1. ordered Cs₀.₅K₀.₅Br (Fm-3m): PET-OMat-S+D3(BJ) (machine-learned potential) volume 36 Å^3/atom
2. Al₄CuIr (R-3m): MS0 volume 16 Å^3/atom
3. BaPbTi2O6 (P4mm): HSE06 hybrid DFT volume 13 Å^3/atom
4. AsRbS₂ (Cc), -1% biaxial strain in the (010) plane: SevenNet-0 (machine-learned potential) volume 34 Å^3/atom
5. InPS4 (I-4): r2SCAN meta-GGA volume 25 Å^3/atom; vs lab value: volume = 23.87 Å³/atom (diffraction)
6. Pd₂Ti (I4/mmm), +2% uniaxial strain along [100]: DFT-LDA volume 14 Å^3/atom
7. CaCuSn (P4/nmm): DFT (PBEsol) volume 23 Å^3/atom
8. rock-salt MgSe (Fm-3m): PET-OMat-S (machine-learned potential) volume 21 Å^3/atom
9. CSi (P-6m2): DFT (PBEsol) volume 9 Å^3/atom; vs lab value: CSi (R3m): volume = 10.33 Å³/atom (diffraction)
10. CoFeSiTi (F-43m): BEEF-vdW volume 12 Å^3/atom
11. ClN₂Sr₂ (C2/c): MACE-MPA-0 (machine-learned potential) volume 21 Å^3/atom
12. S₆SnTiZr (P3m1): PET-OMAD-S+D3(BJ) (machine-learned potential) volume 20 Å^3/atom
13. BeZr (Cmcm): SCAN volume 16 Å^3/atom
14. Ti3TaNb2W3Al3 (Imm2): r2SCAN meta-GGA volume 16 Å^3/atom
15. AlGa₃N₂P₂ (Pmm2): r2SCAN meta-GGA volume 15 Å^3/atom
16. AsPtSr (Fdd2): r2SCAN meta-GGA volume 23 Å^3/atom